Formula	Symmetry	System	experimental value	Method	Remark	Result
SrHfCu₁₀	No. 191	neutral missing copper atom (site 3 of 3), 36-atom cell	-	vdW-DF-cx	doubtful	net spin moment of the cell 0.098 μB; largest spin moment on one atom 0.013 μB
ZnBi	Pbca	(001) surface, 12.4 Å film	-	PBEsol	-	surface energy 0.2 J/m2
Ti₂GaAl (110) surface	No. 47	4.6 Å film	-	PBE	-	mean distance to the nearest neighbour 2.748 Å; distance between the film's outermost nuclei 2.477 Å; shortest distance between two atoms 2.691 Å
zinc metasilicate	No. 155	-	ZnSiO3 (C2/c): volume 11.05 Å³/atom (diffraction)	rigid-ion Morse (force field)	-	volume 9 Å³/atom